Simulation summary

CrPt4NiP (P4/mmm) by r2SCAN -> density 15.18 g/cc, mean distance to the closest neighbouring atom 2.512 Å, unit cell dimension a 3.885 Å, lattice parameter c 6.682 Å, average of the 12 shortest interatomic distances from the Ni site 2.711 Å
Mg2Hg3SeTe4 (Immm) by r2SCAN -> density 7.721 g/cc, mean distance to the closest neighbouring atom 2.918 Å, unit cell dimension a 4.150 Å, b 5.998 Å, lattice parameter c 21.42 Å, average of the 6 shortest interatomic distances from the Mg site 2.936 Å
Ba2SH2 (#139) by r2SCAN -> density 4.487 g/cc, mean distance to the closest neighbouring atom 2.775 Å, unit cell dimension a 4.080 Å, lattice parameter c 13.72 Å, average of the 4 shortest interatomic distances from the Ba site 2.620 Å
C9H6AuClN3PS3 (#2), at 4 GPa by HSE06+D3 -> density 3.023 g/cc, mean distance to the closest neighbouring atom 1.338 Å, shortest C–neighbor distance in the first coordination shell 1.075 Å, maximum distance from C to its first-shell neighbors 1.311 Å, volumetric strain -18.69 %
ZrPo (P63/mmc) by r2SCAN -> density 9.402 g/cc, mean distance to the closest neighbouring atom 3.047 Å, unit cell dimension a 3.812 Å, lattice parameter c 8.428 Å, average of the 6 shortest interatomic distances from the Zr site 3.047 Å [experiment: a = 4.031, c = 6.907 Å]
Bi2Na2O2SSe (#99) by HSE06+D3 -> density 6.745 g/cc, mean distance to the closest neighbouring atom 2.519 Å, unit cell dimension a 3.997 Å, lattice parameter c 9.351 Å, average of the 8 shortest interatomic distances from the Na site 2.783 Å
Ga2CuCoSr (#123) by r2SCAN -> density 5.986 g/cc, mean distance to the closest neighbouring atom 2.462 Å, unit cell dimension a 4.488 Å, lattice parameter c 4.815 Å, average of the 2 shortest interatomic distances from the Cu site 2.408 Å
bismuth(III) telluride (#167) by r2SCAN -> density 6.914 g/cc, mean distance to the closest neighbouring atom 3.140 Å, unit cell dimension a 7.916 Å, lattice parameter c 21.26 Å, average of the 6 shortest interatomic distances from the Bi site 3.147 Å [experiment: Bi2Te3 (rhombohedral, R-3m): density 7.7 g/cm³ (293 K)]
Hg3Pb3S2Te4 (#156) by r2SCAN -> density 6.700 g/cc, mean distance to the closest neighbouring atom 2.850 Å, unit cell dimension a 4.513 Å, lattice parameter c 25.26 Å, average of the 4 shortest interatomic distances from the Pb site 3.062 Å
K3SbO4 (P-43n) by r2SCAN -> density 3.061 g/cc, mean distance to the closest neighbouring atom 2.187 Å, unit cell dimension a 6.902 Å, average of the 4 shortest interatomic distances from the K site 2.675 Å
Ag3Ir4W (#139) by r2SCAN -> density 17.20 g/cc, mean distance to the closest neighbouring atom 2.725 Å, unit cell dimension a 3.979 Å, lattice parameter c 15.57 Å, average of the 12 shortest interatomic distances from the Ir site 2.794 Å
SnFeBe4 (#216) by r2SCAN -> density 5.886 g/cc, mean distance to the closest neighbouring atom 2.290 Å, unit cell dimension a 6.194 Å, average of the 16 shortest interatomic distances from the Sn site 2.600 Å